Computed values

compound & space group & case & theory & remark & result & lab value \\
\hline
Au2Ag6As & Immm & on the lattice of Au2Ag6Sb & BEEF-vdW & doubtful & density of states within about 0.2 eV of the Fermi level 0.336 states/eV per atom & - \\
RbCrSnSe4 & P1 & - & optB88-vdW & - & calculated band gap 0.00 eV & - \\
Ge2SeTe & - & two-dimensional (2D) nanosheet, isotropic in-plane strain of +1.5% & N12-SX & doubtful: it relaxed to a cell whose proportions differ from the given one's by over 8% & ionization potential 4.60 eV & - \\
Na3SbO4 & P-43n & - & DFT-HSE06 & - & calculated band gap 4.11 eV & - \\
C4H10Se & P1 & - & HSE06+D3(BJ) & doubtful: it includes the strain energy of another functional's geometry & formation energy -0.16 eV per atom & - \\
HgCoC4N4Se4 & I-4 & -0.8% biaxial strain in the (001) plane & DFT-r2SCAN & doubtful: it relaxed to a cell whose proportions differ from the given one's by over 8% & net magnetic moment 0.21 μB per atom & - \\
MnIr4Ge6 & I-42m & cell parameters taken from MnCo4Ge6 & DFT-PBEsol & - & bulk modulus 372 GPa & - \\
ScSb3Se4TeS & Pm & external pressure of 4.5 GPa & DFT (LDA) & - & calculated band gap 0.00 eV & - \\
Y2Ni3MnGe4 & P-4m2 & (001) in-plane biaxial strain of -2.4%, no out-of-plane cell relaxation & DFT-r2SCAN & - & density of states within about 0.2 eV of the Fermi level 0.446 states/eV per atom; largest spin moment on one atom 3.557 μB; mean in-plane stress, positive in tension -7.075 GPa & - \\
Al2Ti2O7 & C2/c & external pressure of 12 GPa & DFT-PBEsol & - & volume 10.2 Å³ per atom & - \\
GdCuIn & P-62m & - & DFT-PBEsol & - & lattice constant a 7.380 Å; lattice constant c 3.950 Å; density 8.973 g/cm³; mean distance to the nearest neighbour 2.822 Å & a = 7.463, c = 3.996 Å \\
ZrPtS3Se & Pm & - & DFT-HSE06 & - & onset of strong absorption (10 per μm) 2.064 eV; reflectance at 589 nm 36.93 %; refractive index at 589 nm 4.027; extinction coefficient at 589 nm 0.517; refractive index at 193 nm 2.133; extinction coefficient at 193 nm 2.232 & - \\
MoC & F-43m & - & MACE-MPA-0 (machine-learned potential) & - & bulk modulus 154 GPa & - \\
BeZn3S3Se & Cm & - & PET-OMAD-S+D3(BJ) (machine-learned potential) & - & lowest optical phonon at the zone centre (negative if imaginary) 59.97 cm⁻¹ & - \\
LuGeNO2 & Imma & - & r²SCAN+rVV10 & - & calculated band gap 2.01 eV & - \\
Mo4ZrSTe9 & Cm & - & r²SCAN+rVV10 & - & volume 26.0 Å³ per atom & - \\